Simulation summary

We ran GGA-PBEsol on Sc2Zr4C3 (C2/m, monoclinic) and found that its V/N is 16.9 Å³/atom.

When AsInO3 (Pna21) is calculated with SCAN+rVV10 (remark: doubtful: it includes the strain energy of another functional's geometry), the E_form is -1.57 eV/atom.

When PbHfS3Te (P3m1, trigonal) is calculated with r²SCAN+rVV10 (remark: without LO-TO splitting), the highest Γ-point phonon frequency is 322 1/cm.

We ran TM on WV4Ti (F-43m, cubic) and found that its density of states within about 0.2 eV of the Fermi energy is 1.632 states/eV per atom.

When Mg3STe2 (P-3m1, trigonal) is calculated with GGA-PBEsol, the elastic-constant Debye temperature TD is 333.4 K.

We ran SG4 on B2 GaCo (Pm-3m, cubic) (ε_[001] = +1%, uniaxial) and found that its computed bandgap energy is 0.00 eV.

We ran TASK on MgGeP2 (I-42d) (+1.6% uniaxial strain along [001]) and found that its computed bandgap energy is 2.25 eV. Measurements on unstrained MgGeP2 (sphalerite, F-43m) find a band gap of 2.0 eV.

We ran DFT-LDA on IrRuSc2 (Fm-3m, cubic) and found that its E_form is -0.84 eV/atom.

We ran HSE06+D3(BJ) on In2BiSbTe6 (Pm, monoclinic) (biaxial ε∥ = -3%, (001) plane) and found that its computed bandgap energy is 0.23 eV.

When GaScY2N4 (Pmmm, orthorhombic) (with the lattice vectors of Y2ScInN4) is calculated with DD-r²SCANH, the computed bandgap energy is 1.40 eV.

When YTeI (Pmmn, orthorhombic) is calculated with rev-vdW-DF2 (remark: without LO-TO splitting), the highest Γ-point phonon frequency is 185 1/cm.

When ZnMoO4 (P21/c) (-0.5% biaxial strain in the (001) plane) is calculated with r²SCAN (remark: doubtful: the cell may not be fully relaxed), the V/N is 26.1 Å³/atom. When unstrained ZnMoO4 (P-1) is measured, the volume is 14.27 Å³/atom (diffraction).

When Pb2HfGeO8 (Cmm2, orthorhombic) is calculated with r²SCAN (remark: doubtful), the average ε∞ is 5.553 and the n_avg (long-wavelength limit, mean over directions) is 2.357.

When W5Ag (Cmmm) (-1% biaxial strain in the (001) plane) is calculated with GGA-PBEsol, the V/N is 15.8 Å³/atom.

We ran DFT-LDA on PbO (Pnma, orthorhombic) (remark: doubtful; without LO-TO splitting) and found that its highest Γ-point phonon frequency is 503 1/cm.

When SnPt2Rh (P4/mmm, tetragonal) (ε_[110] = +2.4%, uniaxial) is calculated with r²SCAN+SOC, the density of states within about 0.2 eV of the Fermi energy is 0.592 states/eV per atom, the ⟨vF⟩ is 2.999 10⁵ m/s, the elastic strain energy is 6.633 meV per atom and the axial stress under uniaxial loading (tensile positive) is 5.143 GPa.

When rock-salt SnTe (ε_[001] = -2.25%, uniaxial) is calculated with r²SCAN, the V/N is 31.4 Å³/atom. In experiments on unstrained SnTe (Fm-3m), the volume is 31.11 Å³/atom (diffraction).

When Zn7HgS4Se4 (P3m1, trigonal) is calculated with Stillinger-Weber (force field) (remark: without LO-TO splitting), the highest Γ-point phonon frequency is 455 1/cm.

When FeSi-type RuSi (ε_[110] = -0.5%, uniaxial) is calculated with SOGGA11, the softest optical mode frequency at q = 0 (negative if unstable) is 166.6 1/cm.

When wurtzite ZnTe ((11-20) in-plane biaxial strain of +3%, no out-of-plane cell relaxation) is calculated with HSE, the mean NN distance is 2.701 Å, the minimum first-shell coordination distance d_min of Zn is 2.701 Å and the longest Zn bond length in the first coordination shell is 2.737 Å.

When ZnKSb (F-43m, cubic) is calculated with r²SCAN, the E_form is -0.23 eV/atom.

When Sn2PbHgS3Se (Pm, monoclinic) is calculated with WC (remark: doubtful: it includes the strain energy of another functional's geometry), the E_form is -0.37 eV/atom.

We ran SCAN0 on AlGaN2 (P4/mmm, tetragonal) (ε_[100] = +3%, uniaxial) and found that its computed min. direct gap is 4.096 eV.

When NiAs-type MgTe (biaxial ε∥ = -1.5%, (11-20) plane) is calculated with MACE-MPA-0 (machine-learned potential), the V/N is 26.1 Å³/atom. In experiments on unstrained MgTe (P63mc), the volume is 32.42 Å³/atom (diffraction).

When B2 CdLa is calculated with HSE, the density of states within about 0.2 eV of the Fermi energy is 1.130 states/eV per atom and the ⟨vF⟩ is 3.180 10⁵ m/s.

We ran rVV10 on NbPtS2Se2 (P-3m1) and found that its density of states within about 0.2 eV of the Fermi energy is 0.524 states/eV per atom, its shear modulus (VRH average) is 23.59 GPa, its Young's modulus E in the Hill approximation is 60.01 GPa, its C11 is 127.0 GPa, its C12 is 38.86 GPa and its C13 is 22.22 GPa.

When AuAsTe4 (C2/m, monoclinic) (ε_[100] = -0.75%, uniaxial) is calculated with WC, the density of states within about 0.2 eV of the Fermi energy is 0.490 states/eV per atom, the elastic strain energy is 0.182 meV per atom and the axial stress under uniaxial loading (tensile positive) is -0.332 GPa.

We ran PBEsol+D3 on SnBaF6 (Fm-3m, cubic) (biaxial ε∥ = -0.8%, (001) plane) and found that its computed min. direct gap is 5.543 eV.

When Sn2HfS2Se4 (P3m1, trigonal) is calculated with HSE, the electron band mass is 0.41 m₀.

When Mg2Y3Al (P-3m1) is calculated with optB86b-vdW, the V/N is 25.3 Å³/atom.

When Cu4NbZn (F-43m, cubic) is calculated with HSE, the E_form is 0.16 eV/atom.

We ran r²SCAN on Ti2CAs (R3m) and found that its D_calc is 5.716 g/cc, its mean NN distance is 2.270 Å, its a is 3.162 Å, its c is 18.38 Å and its d_min(Ti–any atom) is 2.135 Å.